Calculated properties

With DFT (LDA), we obtain for an ultrathin sheet of ScGeGaTe4 (using the ScGeSbTe4 cell parameters) a near-Fermi-level density of states (DOS, window half-width ≈ 0.2 eV) of 0.403 states/eV per atom.

With PET-OMat-S (machine-learned potential), we obtain for Pt2Cu3Al5 in #123 (-0.75% equibiaxial strain in (001)) an energy difference ΔE with respect to the unstrained lattice of 0.549 meV per atom and an average in-plane stress (tensile positive) of -0.811 GPa.

With B3LYP, we obtain for ordered ScGa0.5Al0.5S3 in #146 (uniaxial strain ε = -1% along [0001]) a computed lowest direct band-gap energy E_dir of 3.245 eV.

Calculations on SrSi2 in P4332 with DFT-r2SCAN yield a bulk elastic modulus of 63 GPa. In experiments on it, the bulk modulus is 50.3 GPa (SrSi2 type).

With DFT-PBEsol, we obtain for InGa3P4 in Cm (+1.2% biaxial strain in the (100) plane) a volume of 22 Å^3/atom.

Calculations on ordered Al0.125Sc0.125Ga0.75N in #12 with DFT-PBEsol (remark: doubtful) yield a hole eff. mass (directional harmonic avg.) of 0.451 mₑ.

With DFT-PBEsol, we obtain for ScBi2FeO6 in #146 (+1.2% equibiaxial strain in (0001)) a volume of 13 Å^3/atom.

With PET-OMat-S (machine-learned potential), we obtain for La2Se2HI in #25 (-1% equibiaxial strain in (100)) a volume of 28 Å^3/atom.

With DFT-r2SCAN, we obtain for ordered Sc0.5Al0.5N in #156 (remark: doubtful) an electron band mass of 0.79 mₑ.

Calculations on anti-ThCr2Si2-type Er2BiO2 in I4/mmm (at 8 GPa) with DFT-PBEsol (remark: doubtful) yield a near-Fermi-level density of states (DOS, window half-width ≈ 0.2 eV) of 2.633 states/eV per atom.

Calculations on MoRuN2 in #156 (at p = 15 GPa) with DFT-PBEsol yield a near-Fermi-level density of states (DOS, window half-width ≈ 0.2 eV) of 0.691 states/eV per atom.

With PBE+D3(BJ), we obtain for ordered WSe1.25Te0.75 in #156 (uniaxial strain ε = -1.5% along [1-100]) an energy difference ΔE with respect to the unstrained lattice of 2.858 meV per atom and a uniaxial normal stress (compression negative) of -2.767 GPa.

With GFN1-xTB (tight binding), we obtain for GeSi2 in C2/m (+2.4% uniaxial strain along [100]) an energy difference ΔE with respect to the unstrained lattice of 4.918 meV per atom and a uniaxial normal stress (compression negative) of 2.859 GPa.

With DFT (LDA), we obtain for InGa2P3 in #156 a C33 of 167.6 GPa, a C44 of 40.66 GPa, a νH of 0.262, a Vickers hardness HV from an empirical formula of 6.963 GPa, a longitudinal sound velocity vl (polycrystalline) of 5.643 km s⁻¹ and a transverse elastic wave velocity in the polycrystal of 3.205 km s⁻¹.

Calculations on SnZnO2 in #11 with r²SCAN+rVV10 yield a hole eff. mass (directional harmonic avg.) of 1.287 mₑ.

With DFT-r2SCAN, we obtain for TaOTe in Pmn21 a near-Fermi-level density of states (DOS, window half-width ≈ 0.2 eV) of 0.588 states/eV per atom.

With DFT-r2SCAN, we obtain for Nb2CSb MAX phase in #194 a minimum optical phonon frequency ω_min at the Γ point (imaginary modes negative) of 87.14 cm⁻¹.

With PBE+U, we obtain for LiFeTiO4 in #74 a cell parameter a of 5.961 Å, a b of 6.001 Å and a unit-cell parameter c of 8.484 Å.

Calculations on SnSi3 in P3m1 with DFT-PBEsol (remark: without LO-TO splitting) yield a highest phonon wavenumber at q = 0 (without LO–TO splitting) of 457 cm⁻¹.

With SCAN, we obtain for W4Re in #166 a near-Fermi-level density of states (DOS, window half-width ≈ 0.2 eV) of 0.582 states/eV per atom.

With DFT-PBEsol, we obtain for ordered Cd0.5Zn0.5Te in #156 a minimum optical phonon frequency ω_min at the Γ point (imaginary modes negative) of 25.11 cm⁻¹.

With MACE-MPA-0 (machine-learned potential), we obtain for HAuO2 in Pmn21 (remark: doubtful: it relaxed to a cell whose proportions differ from the given one's by over 8%; without LO-TO splitting) a highest phonon wavenumber at q = 0 (without LO–TO splitting) of 1924 cm⁻¹.

Calculations on rutile HfO2 (+2.4% equibiaxial strain in (001)) with DFT (LDA) yield a volume of 13 Å^3/atom. In the lab, unstrained HfO2 (P21/c) shows a volume of 11.53 Å³/atom (diffraction).

Calculations on Mg14CuMnO16 in #123 (-1.6% equibiaxial strain in (001)) with DFT-PBEsol yield a total magnetic moment per atom of 0.1 Bohr magnetons per atom.